Simulation summary

Ag₂SbGaTe₄ (space group No. 40)
functional: DFT (r2SCAN)
energy relative to the Fmm2 ordering: 27.48 meV/atom

PbTe (space group P63/mmc), started as wurtzite
functional: DFT-PBEsol
second-order elastic constant C11: 44.99 GPa
second-order elastic constant C12: 47.47 GPa
second-order elastic constant C13: 5.84 GPa
second-order elastic constant C33: 95.48 GPa
second-order elastic constant C44: 8.42 GPa
energy per atom referenced to the NiAs-type structure: 97.77 meV/atom

AgAuNiBi (space group P3m1)
functional: HISS+SOC
DOS within ~0.2 eV of EF: 0.318 states/eV per atom
Fermi velocity averaged over the Fermi surface: 7.736 10⁵ m/s

NbWGe₂Si₂ (space group No. 12)
functional: DFT (r2SCAN)
unit-cell edge length a: 8.765 Å
b-axis lattice constant: 3.297 Å
lattice constant c: 6.614 Å
ρ_calc: 8.950 g cm⁻³
average nearest-neighbor distance ⟨dNN⟩: 2.668 Å
conventional unit cell angle β: 111.8 °

LuVPO (space group No. 51), under biaxial strain of +1% in the (100) plane
functional: hybrid DFT (HSE06)
longest center-to-vertex distance in the Lu coordination polyhedron: 2.121 Å
relative change in the (100) interplanar spacing: -0.520 %

Au₃Cu₂ (space group No. 164), under uniaxial strain of +3.6% in the [112̄0] direction
functional: DFT-PBEsol
remark: doubtful
E(ε) − E(0): -1.044 meV/atom

Sc₂Fe₉Ga (space group No. 123)
functional: hybrid DFT (HSE06)
magnetization M: 1.84 Bohr magnetons per atom

MnFe2PdCo2 (space group P4mm)
functional: hybrid DFT (HSE06)
DOS within ~0.2 eV of EF: 0.187 states/eV per atom
spin polarisation near the Fermi level: 31.85 %
highest spin moment of any atom: 4.169 μB

Ti₂FeCu (space group No. 123)
functional: hybrid DFT (HSE06)
Debye temperature ΘD from the average sound velocity: 482.4 K

Pd₃Au₃In₂ (space group No. 47)
functional: MACE-MPA-0 (machine-learned potential)
remark: without LO-TO splitting
highest-frequency Γ mode without LO–TO splitting: 156 cm-1

Ta₅Pb₂C₃ (space group No. 166)
functional: PET-OMAD-S (machine-learned potential)
lowest Γ-point phonon frequency excluding acoustic modes (imaginary reported as negative): 31.08 cm-1

hexagonal BN, under uniaxial strain of -2.4% in the [11̄00] direction
functional: HSE06@PBE
calculated lowest direct band-gap energy E_dir: 4.886 eV
observed: BN (hexagonal (layered), P63/mmc): smallest direct gap 6.42 eV (film, 300 K, photocurrent excitation spectroscopy)